DFT results

DFT-HSE06 predicts that NbSiO₄ [I4₁/amd] has a calculated bandgap of 2.26 eV.

DFT-HSE06 gives Hf₇Cs₂O₁₅ [C2/m] a calculated bandgap of 6.06 eV.

DFT-r2SCAN predicts that ZrGa₂MgN₄ [Pc] has a calculated bandgap of 3.46 eV.

DFT-HSE06 gives HfAl₂Mn₂ON₄ [R3̄m] a calculated bandgap of 2.19 eV.

DFT-HSE06 predicts that Ba6Sn2NH [Fm-3m] has a calculated bandgap of 0.00 eV.

DFT-HSE06 predicts that AlGa₇Sb₄As₄ [Pm] has a calculated bandgap of 0.89 eV.

r2SCAN+rVV10 gives Cs3NaAg2Si3Te9 [P213] a calculated bandgap of 1.75 eV.

As measured, SnPd2Sc (Fm-3m) has a band gap of 0 eV (BiF3 type, a metal, no gap). DFT-PBEsol gives full-Heusler SnPd₂Sc a calculated bandgap of 0.00 eV.

DFT-r2SCAN gives Bi₃Sr₄SbO₁₂ [P1̄] a calculated bandgap of 0.85 eV.

DD-RSH-CAM with spin-orbit coupling predicts that MgK₆Br₆Cl₂ [Fm3̄m] has a calculated bandgap of 7.75 eV.

DFT-HSE06 predicts that Sn3Ge4Si [Pmn21] has a calculated bandgap of 0.36 eV.

DFT-HSE06 predicts that Ti₂Ac₂O₇ [Pnma] has a calculated bandgap of 4.33 eV.

DFT-HSE06 gives Nb₃TaO₆ [R3̄] a calculated bandgap of 1.02 eV.

When GaSe (R3m) is measured, the band gap is 2.0 eV. DD-r2SCANH with spin-orbit coupling gives 3R-GaSe a calculated bandgap of 2.18 eV.

DFT-HSE06 gives SbAs₇Cl₂₀ [P1] a calculated bandgap of 2.24 eV.

DFT-HSE06 gives 2H-AlCuO₂ [P6₃/mmc] a calculated bandgap of 3.48 eV.

DFT-HSE06 gives VZrCr₂O₆ [R3] a calculated bandgap of 2.32 eV.

DFT-HSE06 predicts that Al₄MgSiP₆ [P4̄2₁m] has a calculated bandgap of 2.21 eV.

DFT-HSE06 gives Ta₂Sn₃TiAl₂O₁₆ [P2] a calculated bandgap of 4.07 eV.

DFT-HSE06 gives LuTiTaO6 [Pna21] a calculated bandgap of 4.95 eV.

Measurements on BaBi2O6 (P-31m) find an optical gap of 2.6 eV (diffuse reflectance). DFT-HSE06 predicts that BaBi2O6 [P-31m] has a calculated bandgap of 2.84 eV.

r2SCANh predicts that MoRh₂O₆ [P4₂/mnm] has a calculated bandgap of 0.39 eV.

DFT-HSE06 gives InSiAsO₆ [P312] a calculated bandgap of 4.71 eV.

DFT-HSE06 gives Ga₂Zn₂O₅ [Imm2] a calculated bandgap of 2.79 eV.

r2SCAN+U gives Ru₃CuO₁₂ [R3c] a calculated bandgap of 0.07 eV.

HSEsol predicts that AlAsTe₃ [C2/m] has a calculated bandgap of 0.55 eV.

DFT-HSE06 gives Mg3Si2O5(OH)4 [P31m] a calculated bandgap of 6.28 eV.

In experiments on Sr2TiO4 (I4/mmm), the band gap is 3.52 eV (powder, 295 K, diffuse reflectance). DFT-HSE06 gives Ruddlesden-Popper Sr2TiO4 [I4/mmm] a calculated bandgap of 3.57 eV.

r2SCAN+rVV10 gives Al₂BeS₄ [Fd3̄m] a calculated bandgap of 2.66 eV.

DFT-HSE06 gives In₄Rb₉As₇ [P1̄] a calculated bandgap of 0.99 eV.

DFT-HSE06 predicts that Ga₆N [Immm] has a calculated bandgap of 0.00 eV.

r2SCAN+rVV10 gives MgGe4Se5 [R-3m] a calculated bandgap of 0.36 eV.